KNaLiPd3 (R3m) by DFT-r2SCAN → computed band gap 0.00 eV
alpha-SnS (Pnma) by optB86b-vdW → computed band gap 0.78 eV; vs observed: band gap = 1.08 eV (orthorhombic)
monoclinic O4WZn by GW (G₀W₀@r²SCAN) → computed band gap 4.58 eV
InNaO6Ti2 (#26) by DFT-HSE06 → computed band gap 4.45 eV
Sr3Al2N4 (Pnna) by DFT-HSE06 → computed band gap 3.01 eV
cubic K2PtBr6 (Fm-3m) by rev-vdW-DF2 → computed band gap 0.88 eV
Al2GeNa (#139) by DFT-r2SCAN → computed band gap 0.00 eV
RbSb(BF4)F3 (P213) by DFT-HSE06 → computed band gap 7.48 eV
tolovkite (IrSSb) by DFT-r2SCAN → computed band gap 1.72 eV
OV (#59) by DFT-HSE06 → computed band gap 3.35 eV
TlSb(AsO4)2 (P-3) by DFT-HSE06 → computed band gap 3.56 eV
Ir3PZr5 (#193) by DFT-r2SCAN → computed band gap 0.00 eV
HgLiS (#139) by DFT-r2SCAN → computed band gap 2.01 eV
HInKSb (#156) by DFT-HSE06 → computed band gap 1.37 eV
Cd3Na2O4 (#8) by DFT-HSE06 → computed band gap 1.58 eV
alpha-ClNZr by DFT-HSE06 → computed band gap 2.89 eV; vs observed: ClNZr (R-3m): band gap = 3.0 eV
Sc5Tl3 (#193) by DFT-r2SCAN → computed band gap 0.00 eV
CdKScTe3 (#65) by DFT-r2SCAN → computed band gap 1.28 eV
LiRaF3 (Pm-3m) by DFT-HSE06 → computed band gap 9.09 eV
F3K2 (#139) by G0W0 with spin-orbit coupling → computed band gap 5.37 eV
Na2MgSiO4 (Pc) by DFT-r2SCAN → computed band gap 4.56 eV
vacancy-ordered double perovskite Cs2I6Zr by DFT-HSE06 → computed band gap 2.60 eV
AgCl6Nb (#148) by G0W0 with spin-orbit coupling → computed band gap 2.59 eV
α-Li3N by DFT-HSE06 → computed band gap 2.00 eV; vs observed: band gap = 2.2 eV (300 K)
Sr(OCN)2 (Fdd2) by DFT-r2SCAN → computed band gap 5.40 eV
O3PbZr (#161) by DFT-HSE06 → computed band gap 4.13 eV
AgInPb2S4 (#12) by DFT-HSE06 → computed band gap 1.28 eV
AlGaPd4Zn2 (#166) by r²SCAN+rVV10 → computed band gap 0.00 eV
Ca5O9 (#166) by DFT-HSE06 → computed band gap 4.60 eV
F8Li2PbZr (#82) by DFT-HSE06 → computed band gap 6.70 eV
Ba2Cs2SnTe (#11) by DD-r²SCANH with spin-orbit coupling → computed band gap 1.03 eV
Ag2F4OTi (#62) by DFT-HSE06 → computed band gap 3.85 eV